Simulation summary

[GGA-PBE] ordered Sc0.8Ga0.2N (C2/m, monoclinic): hole mass (harmonic mean over directions) = 0.439 m_e
[rev-vdW-DF2] alpha-MoTe2, at 0.5 GPa: calculated smallest direct gap = 1.034 eV [experiment: MoTe2 (P63/mmc) at ambient pressure: smallest direct gap = 1.03 eV (room-temperature photoluminescence)]
[GGA-PBEsol] rutile TiO2 (P42/mnm, tetragonal), +1% uniaxial strain along [001]: lattice constant a = 4.579 Å, lattice constant c = 2.972 Å, density = 4.257 g/cm³, mean distance to the nearest neighbour = 1.952 Å, shortest distance from Ti to its first shell of neighbours = 1.952 Å, longest distance from Ti to its first shell of neighbours = 1.972 Å [experiment: unstrained TiO2 (rutile, P42/mnm): a = 4.593 Å, density = 4.25 g/cm³ (from X-ray cell)]
[GFN1-xTB (tight binding)] SnSi5 (P3m1), -1.2% biaxial strain in the (0001) plane: lowest optical phonon at the zone centre (negative if imaginary) = 49.76 cm⁻¹